Calculated properties

ordered Ba0.5Sr0.5GeO3 (space group P4/mmm, No. 123) by PBE => G_Hill 109.1 GPa, Hill-averaged Young's modulus 262.4 GPa, single-crystal elastic constant C11 250.3 GPa, single-crystal elastic constant C12 97.37 GPa, single-crystal elastic constant C13 94.06 GPa, single-crystal elastic constant C33 250.8 GPa
GaSb (space group F-43m), on the lattice of InSb by PBEsol (remark: doubtful) => G_Hill 22.96 GPa, Hill-averaged Young's modulus 48.97 GPa, single-crystal elastic constant C11 43.47 GPa, single-crystal elastic constant C12 6.49 GPa, single-crystal elastic constant C44 26.55 GPa, isotropic Poisson ratio (VRH) 0.066; vs lab value: unstrained GaSb (zincblende, F-43m): shear modulus 35.4 GPa (isotropic polycrystal average), Young's modulus 88 GPa (isotropic polycrystal average), Poisson's ratio 0.31
copper (space group Fm-3m, No. 225) by PET-OMat-S (machine-learned potential) => G_Hill 48.91 GPa, Hill-averaged Young's modulus 131.9 GPa, single-crystal elastic constant C11 177.8 GPa, single-crystal elastic constant C12 128.8 GPa, single-crystal elastic constant C44 77.50 GPa, isotropic Poisson ratio (VRH) 0.349; vs lab value: shear modulus 46 GPa (fcc), Young's modulus 117 GPa (hard temper), C11 168.3 GPa (single crystal, 298 K), C12 123 GPa (fcc, single crystal, 298 K), C44 75 GPa (single crystal, 300 K), Poisson's ratio 0.35 (298 K)
ordered Ga0.25Sc0.75N (space group P-43m, No. 215) by PET-OMAD-S (machine-learned potential) => G_Hill 49.34 GPa, Hill-averaged Young's modulus 133.3 GPa, single-crystal elastic constant C11 191.2 GPa, single-crystal elastic constant C12 127.3 GPa, single-crystal elastic constant C44 66.04 GPa
ordered Cd0.25Hg0.5Zn0.25Te (space group Pmm2, No. 25) by PBE => G_Hill 14.49 GPa, Hill-averaged Young's modulus 38.35 GPa, isotropic Poisson ratio (VRH) 0.323, longitudinal wave speed c_L in a polycrystal 2.920 km s⁻¹, transverse acoustic velocity v_T in polycrystalline form 1.492 km s⁻¹, θ_D from elastic constants 152.5 K
ordered Ta1.5Nb0.5TiC3 (space group Pm, No. 6) by SevenNet-l3i5 (machine-learned potential) => G_Hill 174.4 GPa, Hill-averaged Young's modulus 437.0 GPa
hexagonal-diamond Ge (space group P63/mmc), started as lonsdaleite by Tersoff (force field) => G_Hill 58.08 GPa, Hill-averaged Young's modulus 138.8 GPa, single-crystal elastic constant C11 156.7 GPa, single-crystal elastic constant C12 39.42 GPa, single-crystal elastic constant C13 31.26 GPa, single-crystal elastic constant C33 164.9 GPa; vs lab value: Ge (Fd-3m): shear modulus 54.8 GPa, Young's modulus 128 GPa
CuPdCoFe (space group Pmmm, No. 47) by SevenNet-l3i5 (machine-learned potential) (remark: doubtful: it relaxed to a cell whose proportions differ from the given one's by over 8%) => G_Hill 55.70 GPa, Hill-averaged Young's modulus 150.4 GPa, isotropic Poisson ratio (VRH) 0.350, longitudinal wave speed c_L in a polycrystal 5.080 km s⁻¹, transverse acoustic velocity v_T in polycrystalline form 2.443 km s⁻¹, θ_D from elastic constants 350.8 K
ThSbTe (space group P4/nmm, No. 129) by SevenNet-0 (machine-learned potential) => G_Hill 20.41 GPa, Hill-averaged Young's modulus 55.35 GPa, single-crystal elastic constant C11 81.48 GPa, single-crystal elastic constant C12 61.44 GPa, single-crystal elastic constant C13 47.80 GPa, single-crystal elastic constant C33 98.41 GPa
zinc-blende copper(I) chloride (space group F-43m, No. 216), R3m symmetry prior to optimization by PBEsol => G_Hill 9.61 GPa, Hill-averaged Young's modulus 27.42 GPa, energy relative to wurtzite -0.65 meV atom⁻¹, isotropic Poisson ratio (VRH) 0.427, transverse acoustic velocity v_T in polycrystalline form 1.473 km s⁻¹; vs lab value: shear modulus 8.78 GPa (zincblende, Hill average from single-crystal stiffnesses, ultrasonic pulse), Young's modulus 24.8 GPa, Poisson's ratio 0.396 (zincblende, Hill average from single-crystal stiffnesses, ultrasonic pulse), transverse speed of sound 1.456 km/s (zincblende, Hill average from single-crystal stiffnesses, ultrasonic pulse)
W2O3Te3 (space group Cmm2, No. 35) by PET-MAD-S 1.6 (machine-learned potential) (remark: doubtful: it relaxed to a cell whose proportions differ from the given one's by over 8%) => G_Hill 10.37 GPa, Hill-averaged Young's modulus 25.95 GPa
zinc-blende cadmium sulfide by PBEsol+D3(BJ) => G_Hill 15.11 GPa, Hill-averaged Young's modulus 42.35 GPa, single-crystal elastic constant C44 24.66 GPa, transverse acoustic velocity v_T in polycrystalline form 1.730 km s⁻¹, θ_D from elastic constants 202.9 K; vs lab value: CdS (P63mc): Young's modulus 45 GPa, transverse speed of sound 1.79 km/s; CdS (hexagonal, P63mc): shear modulus 15 GPa (293 K, polycrystal average from single-crystal data), Debye temperature 215 K